Calculated properties

HgRbAs (space group P63/mmc, hexagonal) / r²SCAN+rVV10 / atomic volume: 31 Å³/atom
ZnAg2SiTe4 (space group I-4, tetragonal) / DFT-r2SCAN / atomic volume: 30 Å³/atom
AlCaSiO4F (space group C2/c, monoclinic) / DFT-r2SCAN / atomic volume: 11 Å³/atom; vs experiment: volume 10.76 Å³/atom (diffraction)
wolframite-type TaScO4 / DFT-r2SCAN / atomic volume: 12 Å³/atom
AuCs3 (space group C2/m, monoclinic) / optB86b-vdW / atomic volume: 71 Å³/atom
AlGaCu2S4 (space group I-4, tetragonal) / DFT-HSE06 / atomic volume: 19 Å³/atom
KPaAs2 (space group R-3m) / DFT-r2SCAN / atomic volume: 30 Å³/atom
ScBi5O9 (space group Cm, monoclinic) / r²SCAN+rVV10 / atomic volume: 16 Å³/atom